Calculated properties

## Zn2SnO4 in Pnma
HSE results
calculated minimum vertical gap between the valence and conduction bands: 2.83 eV
calculated SOC-corrected band gap: 2.83 eV

## In2Te2S in R3m
HSE results
calculated minimum vertical gap between the valence and conduction bands: 1.35 eV
calculated SOC-corrected band gap: 1.05 eV

## h-BN in P63/mmc
HSE results
calculated minimum vertical gap between the valence and conduction bands: 6.02 eV
expt.: BN (hexagonal (layered), P63/mmc): smallest direct gap 6.42 eV (film, 300 K, photocurrent excitation spectroscopy)

## Sc2TeSe2 in Immm
HSE results
calculated minimum vertical gap between the valence and conduction bands: 2.06 eV
calculated SOC-corrected band gap: 1.16 eV